Compound & Space group & Case & Functional & Remark & Calculated Eg [eV] & experiment \\
\hline
MoP2 & C2/m & (100) surface, 11.2 Å film & DFT-LDA & - & 0.00 & bulk MoP2 (orthorhombic Cmc21): band gap 0 eV (metallic, no gap) \\
Ti2O & - & (10-10) film, about 10 Å thick, with Ge for the outermost Ti & PBEsol+U & - & 0.00 & - \\
akimotoite (MgSiO3) & R-3 & (0001) face, 4.6-Å-thick slab & r2SCAN meta-GGA & - & 3.75 & bulk MgSiO3 (enstatite, Pbca): band gap 8.8 eV (300 K, normal-incidence specular reflectance) \\
O3-NaCoO2 & R-3m & - & HSE06 hybrid DFT & - & 4.05 & - \\
1T-HfS2 & P-3m1 & two-dimensional crystal, 3L & HSE06@PBE & - & 2.02 & bulk HfS2 (CdI2-type layered hexagonal, P-3m1): band gap 2.01 eV (single crystal, 300 K, optical absorption) \\
Al2CuAg2(001) surface & Immm & 6.8-Å-thick slab & GGA-PBE & - & 0.00 & - \\
AgNa3I4 & P-43m & - & RPBE & - & 3.21 & - \\
SnTi3Ba4O12 & R3m & - & PBE0 & - & 5.10 & - \\
AlInPAs(11-20) surface & R3m & 8.2-Å-thick slab & GGA-PBE & - & 1.34 & - \\
CuO(10-10) surface & P6_3mc & 8.0-Å-thick slab & GGA-PBEsol & - & 0.00 & - \\
rutile MgF2(001) surface & P4_2/mnm & 9.3-Å-thick slab & PBE0@PBE & - & 9.01 & bulk MgF2 (P42/mnm): band gap 12.4 eV (reflectance) \\
α-GeTe(11-20) surface & - & 6.3-Å-thick slab & PBE0@PBE & - & 1.67 & bulk GeTe (R3m): optical gap 0.5 eV \\
HfGeTe4(110) surface & Cmc2_1 & 3.8-Å-thick slab & PBE0@PBE & - & 2.72 & bulk HfGeTe4 (Cmc21): optical gap 0.6 eV (assuming an indirect gap, at room temperature, from a Tauc plot of absorption) \\
SnGeSi(100) surface & C2/m & H-terminated 6.2 Å slab & r2SCAN meta-GGA & - & 1.28 & - \\
CuBiOTe & P4/nmm & - & PBE+D3(BJ) & - & 0.00 & band gap 0.4 eV (approximate value) \\
ordered PbSe0.6Te0.4(100) surface & C2/m & 6.4-Å-thick slab & DFT-LDA & - & 0.76 & - \\
BiCuSeO & P4/nmm & (100) surface, 7.9 Å film & PBEsol+D3 & - & 0.40 & bulk BiCuSeO (ZrSiCuAs type, P4/nmm): band gap 0.8 eV (approximate) \\
In3As2Sb(100) surface & I-4m2 & 6.6-Å-thick slab & GGA-PBEsol & doubtful: the gap is so narrow that the bands may be crossed or inverted & 0.14 & - \\
Sn4InAl3Sr4 & P3m1 & - & LAK & - & 0.00 & - \\
MoRu(11-20) surface & R-3m & 5.5-Å-thick slab & GGA-PBE & - & 0.00 & bulk Mo0.5Ru0.5 (alloy): band gap 0 eV (a metal, no gap) \\
SbI3Cl3F5 & P1 & - & PBE0 & - & 3.42 & - \\
rutile TiO2(001) surface & - & 4.4-Å-thick slab & HSE06 hybrid DFT & - & 2.99 & bulk TiO2 (rutile, P42/mnm): band gap 3.05 eV (crystalline) \\
SnGe & F-43m & (110) surface, 6.6 Å film, hydrogen-capped & GGA-PBE & - & 0.84 & - \\
ordered Hf0.25Zr0.75O2 & I-42m & - & r2SCAN meta-GGA & - & 4.69 & - \\
Ta2O5(010) surface & Cmmm & 13.0-Å-thick slab & HSE03 & - & 2.09 & bulk Ta2O5 (orthorhombic): band gap 4.1 eV \\
ordered In0.5Ga0.5S & R3m & two-dimensional crystal, 2L & HSE06@PBE & - & 2.26 & - \\
NbTaNa2O6 & R3 & - & DFT-LDA & - & 2.59 & - \\
In3P2Sb(11-20) surface & P3m1 & 8.6-Å-thick slab & revPBE & - & 1.16 & - \\
Sr & Fm-3m & (001) surface, 12.0 Å film & RPBE & - & 0.00 & bulk Sr (fcc, Fm-3m): band gap 0 eV (a metal, no gap) \\
ZrGe2SiO8 & Pmmm & - & B3LYP & - & 3.23 & - \\
SnPbTe2(11-20) surface & R-3m & 4.5-Å-thick slab & DFT-LDA & - & 0.72 & - \\
Hf3TeSe2S3 & - & sheet & HSEsol & - & 1.16 & - \\